{"formula": "CsNiO2", "sg": "I4/mcm, No. 140", "xc": "r2SCAN", "crystal density [g/cm3]": 5.43, "energy relative to competing phases [meV per atom]": 362, "E_coh [eV per atom]": 3.72, "electronic DOS g(EF) [per eV per atom]": 0.44}
{"formula": "rocksalt AgBr", "sg": "Fm-3m, No. 225", "xc": "HSEsol", "mean atomic volume [Å³/atom]": 23.3, "experiment": "volume 24.04 Å³/atom (diffraction)"}
{"formula": "K2LiAlF6", "sg": "P63mc, No. 186", "xc": "the Bethe-Salpeter equation (on r²SCAN's bands)", "lowest singlet exciton binding energy from the Bethe–Salpeter equation [eV]": 1.454, "splitting between the lowest singlet and the lowest bright exciton [meV]": 192, "energy of the first non-dark singlet exciton relative to the lowest singlet [meV]": 16, "first bright exciton's total oscillator strength [per nm³]": 0.18, "oscillator strength of the first bright exciton along its strongest polarization direction [per nm³]": 0.3, "exciton singlet–triplet splitting [meV]": 111.5}
{"formula": "HgAu2S2", "sg": "P212121, No. 19", "xc": "r²SCAN+rVV10", "mean atomic volume [Å³/atom]": 22.8}
{"formula": "Li3Mn2Sn2S8", "sg": "P2", "xc": "r2SCAN", "ΔHf [eV per atom]": -0.92}
{"formula": "Cs2Eu2OTe2", "sg": "I4/mmm, No. 139", "xc": "r²SCAN+rVV10", "ΔHf [eV per atom]": -1.94}
{"formula": "MgWO4", "sg": "Imm2, No. 44", "xc": "PBE", "magnetization M [Bohr magnetons per atom]": 0.00}
{"formula": "monoclinic KClO3", "xc": "HSE06", "mean atomic volume [Å³/atom]": 18.1, "experiment": "volume 17.05 Å³/atom (diffraction)"}
{"formula": "MgVN2", "sg": "P63/mmc, No. 194", "xc": "r2SCAN", "ΔHf [eV per atom]": -1.15}
{"formula": "LiGeBO4", "sg": "I-4, No. 82", "xc": "r2SCAN", "bulk modulus K [GPa]": 98}
{"formula": "NaBa2NCl2", "sg": "P-3m1, No. 164", "xc": "r²SCAN+rVV10", "magnetization M [Bohr magnetons per atom]": 0.00}
{"formula": "HgO", "sg": "P3112", "xc": "r²SCAN+rVV10", "mean atomic volume [Å³/atom]": 16.8, "experiment": "HgO (Imm2): volume 16.13 Å³/atom (diffraction)"}
{"formula": "Y2Cu3Be14", "sg": "R3m, No. 160", "xc": "PBE", "bulk modulus K [GPa]": 110}
{"formula": "Zr2Si", "sg": "I4/mcm, No. 140", "xc": "r2SCAN", "crystal density [g/cm3]": 6.01, "energy relative to competing phases [meV per atom]": -46, "E_coh [eV per atom]": 6.18, "electronic DOS g(EF) [per eV per atom]": 0.44, "experiment": "density 5.8 g/cm³"}
{"formula": "Mg2RhH5", "sg": "P4/nmm, No. 129", "xc": "HSE06", "calculated Eg [eV]": 1.29}
{"formula": "Mn3Cr2S6", "sg": "P-3m1, No. 164", "xc": "a learned potential, which relaxed it where DFT didn't", "MLIP equilibrium volume V0 [Å³/atom]": 17.56, "formation energy E_f from a purely MLIP-based relaxation [eV per atom]": -0.954, "energy above the convex hull after relaxation with a machine-learned potential alone [meV per atom]": 86}
{"formula": "CdPbBi2", "sg": "P-6m2", "xc": "PBEsol", "magnetization M [Bohr magnetons per atom]": 0.00}
{"formula": "WCrP2", "sg": "P63/mmc, No. 194", "xc": "r2SCAN", "mean atomic volume [Å³/atom]": 14.4}
{"formula": "CuMn2SnSe4", "sg": "I-42m", "xc": "PBE", "magnetization M [Bohr magnetons per atom]": 0.00}
{"formula": "SrCrO4", "sg": "P6222", "xc": "r2SCAN", "calculated smallest valence-to-conduction band separation at the same k-point [eV]": 2.98}
{"formula": "scheelite-type CaMoO4", "sg": "I41/a, No. 88", "xc": "PBE", "magnetization M [Bohr magnetons per atom]": 0.00}
{"formula": "SrO2", "sg": "C2/c, No. 15", "xc": "HSE06", "mean atomic volume [Å³/atom]": 14.7, "experiment": "SrO2 (I4/mmm): volume 13.76 Å³/atom (diffraction)"}
{"formula": "CsLiMoO4", "sg": "F-43m, No. 216", "xc": "HSE06", "calculated smallest valence-to-conduction band separation at the same k-point [eV]": 6.12, "experiment": "optical gap 4.2 eV (single crystal, optical absorption edge)"}
{"formula": "BaMn4O8", "sg": "I4/m, No. 87", "xc": "r2SCAN", "crystal density [g/cm3]": 5.68, "E_coh [eV per atom]": 5.13, "electronic DOS g(EF) [per eV per atom]": 0.20, "experiment": "BaMn4O8 (hollandite): density 4.9 g/cm³"}